First-principles data

| compound | space group | case | theory | remark | result | experiment |
|---|---|---|---|---|---|---|
| Li2TaNbO6 | R3, no. 146 | under uniaxial strain of +1% in the [0001] direction | PET-OMAD-S (machine-learned potential) | - | mean atomic volume 10.5 Å^3/atom | - |
| NiInSn | F-43m, no. 216 | - | PET-OMat-S (machine-learned potential) | - | bulk modulus B 78 GPa | - |
| GaAl2N3 | P3m1, no. 156 | - | MACE-MPA-0 (machine-learned potential) | - | second-order elastic constant C44 95.04 GPa; polycrystalline Poisson's ratio ν (Hill average) 0.252; estimated Vickers hardness (empirical correlation) 16.44 GPa; speed of sound (longitudinal, polycrystalline) 8.870 km/s; aggregate shear-wave velocity VS 5.109 km/s; elastic-constant Debye temperature TD 759.6 K | - |
| GeC3O8 | C2, no. 5 | ε_biax = +4.5% in the (001) plane | r2SCAN meta-GGA | - | longest center-to-vertex distance in the C coordination polyhedron 1.530 Å; lattice strain perpendicular to the (001) planes -3.069 % | - |
| PbCuOS | Pmmm | - | r2SCAN meta-GGA | doubtful | near-Fermi-level density of states (DOS, window half-width ≈ 0.2 eV) 0.348 states/eV per atom | - |
| GeBi2S2Te2 | - | free-standing 2D crystal, in-plane uniaxial ε = +3.2%, ⊥ shortest lattice translation | HSE06 hybrid DFT | doubtful | ionization potential 5.90 eV | - |
| Ba2BiTaO6 | Pmm2 | - | HSE06 hybrid DFT | - | theoretical band gap 2.77 eV | Ba2BiTaO6 (R-3): band gap 3.2 eV (film, 40 nm, optical absorption) |
| TiPS3 | - | free-standing 2D crystal | GGA-PBEsol | doubtful | net spin moment 0.12 μB per atom | - |
| wurtzite Si0.5Ge0.5 | - | under uniaxial strain of +2% in the [1-100] direction | r2SCAN meta-GGA | without LO-TO splitting | maximum zone-center phonon frequency (no LO-TO splitting) 410 cm^-1 | Si0.5Ge0.5 (diamond-type random alloy, Fd-3m): highest zone-centre phonon 490 cm⁻¹ (film, 300 K, Raman scattering) |
| RuWN2 | P4/mmm, no. 123 | - | MACE-MPA-0 (machine-learned potential) | without LO-TO splitting | maximum zone-center phonon frequency (no LO-TO splitting) 258 cm^-1 | - |
| Zn3CTe | Pmmm, no. 47 | - | DFT-LDA | - | mean atomic volume 16.4 Å^3/atom | - |
| AlB2-type vanadium diboride | P6/mmm, no. 191 | ε_biax = -3% in the (0001) plane | r2SCAN meta-GGA | - | minimum optical phonon frequency ω_min at the Γ point (imaginary modes negative) 501.7 cm^-1 | - |
| CrS2 | P-3m1 | +1.6% biaxial strain in the (0001) plane, other dimensions held | rev-vdW-DF2 | - | mean nearest-neighbour (NN) spacing 2.352 Å; smallest first-neighbour distance of sulfur 2.352 Å; longest center-to-vertex distance in the S coordination polyhedron 2.352 Å | - |
| ordered Ga0.5Al0.5P | P3m1, no. 156 | under uniaxial strain of +0.75% in the [11-20] direction | GFN1-xTB (tight binding) | - | mean atomic volume 22.0 Å^3/atom | - |
| Na2SrGeS4 | I-42m, no. 121 | - | r2SCAN meta-GGA | - | mean atomic volume 24.0 Å^3/atom | Na2SrGeS4 (R3c): volume 23.15 Å³/atom (296 K, diffraction) |
| Mg2ZnO3 | Pmmm, no. 47 | at 6 GPa | HSE06@PBE | - | theoretical minimum direct band gap 4.785 eV | - |